Formula, Space group, System, Functional, Remark, Result, lab value
Li3ClI2, "Imm2, no. 44", "+1.5% biaxial strain in the (001) plane, other dimensions held", HSE06+BSE, -, refractive index n at 589 nm with electron-hole interaction 1.974, -
yttrium monoaluminate (YAlO3), "R-3c, no. 167", -, DFT (LDA), -, calculated band gap E_g 4.97 eV, -
BaCaSi4, C2221, -, SCAN, doubtful: it includes the strain energy of another functional's geometry, enthalpy of mixing ΔH_mix from the P4332 end members BaSi2 and CaSi2 12.17 meV per atom, -
MoNi2Al, "P4/mmm, no. 123", -, r2SCAN+SOC, -, cell volume per atom 12.3 A^3/atom, -
Sb2Al3As5, "I-4m2, no. 119", at 3 GPa, GAM, -, lowest zone-centre optic mode frequency (negative when imaginary) -31.75 1/cm, -
SrZrAs2O8, "C2/m, no. 12", at 8 GPa, DFT-PBEsol, without LO-TO splitting, maximum zone-center phonon frequency (no LO-TO splitting) 929 1/cm, -
gallium(III) antimonide-I, -, -, HISS, -, calculated smallest direct gap 1.071 eV, "band gap 0.7 eV (cubic, 300 K)"
Mg2Cd2STe3, "Pmm2, no. 25", -, rVV10+SOC, -, electron effective mass 0.11 m_0, -
Mg3Au2Cu, "Cmmm, no. 65", on the lattice of Mg3Ir2Cu, DFT-PBEsol, -, calculated band gap E_g 0.00 eV, -
Co2FeSi, Fm-3m, -, AM05, -, DOS near E_F (about ±0.2 eV) 1.299 states/eV per atom; Fermi-surface average of v_F 1.999 10⁵ m/s; spin polarisation near the Fermi level -71.06 %; maximum atom-resolved spin moment 2.662 Bohr magnetons, "ordered moment 2.6 μB (L2_1 full Heusler, for Fe, 300 K, XMCD at L2)"
HfZrCoNi, "Amm2, no. 38", -, HSE12s, -, calculated band gap E_g 0.00 eV, -
Be2GeTiP4, I-4, -, MACE-MPA-0 (machine-learned potential), without LO-TO splitting, maximum zone-center phonon frequency (no LO-TO splitting) 446 1/cm, -